Calculated properties

ordered In$_{0.75}$Al$_{0.25}$N [No. 8]
functional: DFT-r2SCAN
volume: 14.2 Å³ per atom

C$_6$H$_7$O$_2$N$_3$ [No. 19]
functional: r2SCAN+D4
volume: 8.7 Å³ per atom
expt.: volume 8.92 Å³/atom (100 K, diffraction)

TiCu4Al [P3m1]
functional: DFT-r2SCAN
energy of formation: -0.15 eV per atom

barium diphosphate (Ba$_2$P$_2$O$_7$) [No. 62]
functional: DFT-r2SCAN
net moment: 0.00 μB per atom

Sr$_3$Sc$_2$O$_6$ [No. 139]
functional: diffusion Monte Carlo on cohesion (with LDA's fixed nodes)
cohesive energy by diffusion Monte Carlo: 6.04 eV per atom

BaThN2 [R-3m], (10-17) surface
functional: DFT-r2SCAN
surface energy: 0.64 J/m²

La$_2$PbTe [No. 166]
functional: r2SCAN+rVV10
energy of formation: -1.36 eV per atom

Sb(AsF6)(OH)Cl3 [Pnma]
functional: r2SCAN+rVV10
energy of formation: -1.73 eV per atom

Ba$_2$CuF$_6$ [No. 64]
functional: spin-polarised G0W0 from HSE06 (with r2SCAN+U's spin-orbit coupling added)
splitting of the conduction edge between the spins by G0W0 from HSE06 with spin-orbit coupling: 1.69 eV
band gap by G0W0 from HSE06 with spin-orbit coupling: 6.82 eV
margin from the conduction edge up to the lowest empty d level by G0W0 from HSE06 with spin-orbit coupling: 0.00 eV

CuAlSnS$_4$(001) surface [No. 74]
functional: DFT-r2SCAN
surface energy: 0.50 J/m²

MnSc2O4 [Fd-3m]
functional: r2SCAN+U
volume: 12.3 Å³ per atom

Ni2PdP [Cmcm]
functional: DFT-r2SCAN
bulk modulus: 201 GPa

Zr6PdZn [I4/mmm]
functional: DFT-r2SCAN
bulk modulus: 109 GPa

SrAl$_2$As$_2$O$_7$(10$\bar{1}$1) surface [No. 148]
functional: DFT-r2SCAN
remark: may be polar
surface energy: 0.90 J/m²

L10 MnGa
functional: DFT-r2SCAN
shear modulus: 69 GPa
Young's modulus: 168 GPa

Ca2Ga2O5 [Ima2]
functional: DFT-r2SCAN
shear modulus: 69 GPa
Young's modulus: 178 GPa